Calculated properties

magnesium silicon nitride (MgSiN₂) (No. 160) was studied in DFT (r2SCAN), where its calculated smallest direct gap equals 1.941 eV. In the lab, MgSiN2 (Pna21) shows a smallest direct gap of 6.35 eV (film, optical transmittance).
corundum-type diindium trioxide (ε_[0001] = -3%, uniaxial) was studied in PET-OMat-S (machine-learned potential), where its energy relative to the unstrained cell equals 5.206 meV/atom and its uniaxial stress, positive in tension equals -4.208 GPa.